Crystal	Symmetry	Case	Theory	Remark	Result	observed
KCuO	Cmcm	-	r²SCAN+D3(BJ)-ATM	-	CBM effective mass 1.04 mₑ	-
CsKLa2O4	P-6m2	-	vdW-DF-cx	-	calculated Eg (direct) 3.256 eV	-
chalcopyrite magnesium silicon phosphide	I-42d	-	DFT (r2SCAN)	-	frequency of the lowest Γ-point optical mode (negative values denote imaginary frequencies) 132.5 cm-1; ⟨ε∞⟩ 7.715; directionally averaged long-wavelength refractive index 2.777	electronic permittivity = 7.622 (single crystal, along c, ellipsometry)
D03 Fe3Ga	Fm-3m	at 4 GPa	PET-OMat-S (machine-learned potential)	-	volume 11.2 Å³ per atom	Fe3Ga (Pm-3m) at ambient pressure: volume = 12.45 Å³/atom (diffraction)
NbWRu6Si4	I4/mmm	-	mBEEF	-	volume 13.0 Å³ per atom	-
K2HfTeO6	Fm-3m	-	DFT (PBEsol)	-	volume 12.8 Å³ per atom	-
NbTaSnSe6	P3m1	-	hybrid DFT (HSE06)	-	calculated Eg 0.00 eV	-
GaAl5N3As3	P3m1	-	DFT (PBEsol)	without LO-TO splitting	highest-frequency Γ mode without LO–TO splitting 656 cm-1	-
ZrNbB4	Pmma	2 + 2 superlattice	PET-OMat-S (machine-learned potential)	-	arithmetic mean of the Voigt and Reuss shear moduli 206.7 GPa; Young's modulus (Voigt–Reuss–Hill average) 484.3 GPa; Poisson's ratio (Voigt–Reuss–Hill average) 0.172; longitudinal acoustic velocity (polycrystalline average) 9.017 km s⁻¹; transverse sound velocity vt of the polycrystalline aggregate 5.677 km s⁻¹; θD from elastic constants 869.0 K	-
Ba2MgCu	R3m	-	DFT (r2SCAN)	-	phonon contribution to the basal-plane electrical resistivity at 300 K 46.05 uOhm cm; ρph(300 K) along c 64.89 uOhm cm; electron-phonon coupling parameter 0.421; electron mean free path λ (300 K) 4.557 nm	-
dicobalt boride	I4/mcm	+1.6% equibiaxial strain in (001), other strain components zero	optB88-vdW	-	average DOS within approximately ±0.2 eV of the Fermi level 1.109 states/eV per atom; degree of spin polarisation around EF -51.20 %; largest atomic spin magnetic moment 0.990 μB	unstrained Co2B (tetragonal CuAl2-type, I4/mcm): ordered moment = 0.8 μB (for Co)
lithium orthotantalate	I-42m	keeping the Li3VO4 lattice	r²SCAN+D3(BJ)	-	⟨ε∞⟩ 3.063; directionally averaged long-wavelength refractive index 1.750; birefringence (ne − no) -0.014	-